Q: What does vdW-DF-cx give for wurtzite boron monophosphide [P6₃mc, no. 186] (at 1.5 gigapascals)?
A: The frequency of the lowest Γ-point optical mode (negative values denote imaginary frequencies) is 206.6 1/cm.

Task: estimate the DFT (PBEsol) result for zinc-blende ZnS [F-43m, no. 216] (at 9 gigapascals).
Answer: elastic stiffness constant C44 46.98 GPa, Poisson's ratio from the Hill-averaged bulk and shear moduli 0.375, longitudinal sound speed in the polycrystalline material 5.893 km/s, transverse acoustic velocity vT in polycrystalline form 2.633 km/s and Debye temperature derived from elastic moduli 340.8 K
In experiments on ZnS (F-43m) at ambient pressure, the transverse speed of sound is 2.776 km/s (295 K, Voigt-Reuss-Hill average of measured elastic constants). In experiments on ZnS (cubic, F-43m) at ambient pressure, the C44 is 46.13 GPa (single crystal, 298 K, constant E). In experiments on ZnS (sphalerite, F-43m) at ambient pressure, the Poisson's ratio is 0.31 (isotropic polycrystal average) and the longitudinal speed of sound is 5.36 km/s. In experiments on ZnS (β (cubic), F-43m) at ambient pressure, the Debye temperature is 340 K (single crystal).

Q: What does DFT (PBEsol) give for Ba₄Te₃Se [Pm-3m, no. 221]?
A: The theoretical bandgap is 1.52 eV.

Q: What does TASK give for B3 beryllium telluride?
A: The hole effective mass (harmonic mean over directions) is 0.285 m_0.

Q: What does DFT (PBEsol) give for dihafnium silicide [I4/mcm, no. 140]?
A: The ρ(300 K) is 22.7 uOhm cm.

Q: What does rSCAN give for IrRu [R-3m, no. 166]?
A: The volume is 13.8 Å³ per atom.

Task: estimate the DFT (PBEsol) result for Al₃InSb₄ [P-43m, no. 215].
Answer: Voigt–Reuss–Hill shear modulus 26.29 GPa, VRH-averaged elastic modulus E 67.27 GPa, elastic stiffness constant C11 74.99 GPa, elastic stiffness constant C12 38.80 GPa and elastic stiffness constant C44 33.76 GPa

Q: What does DFT (PBE) give for CaF2-type nickel disilicide ([001]–[110] shear strain: +4.5%) (remark: without LO-TO splitting)?
A: The highest optical phonon frequency at Γ is 328 1/cm.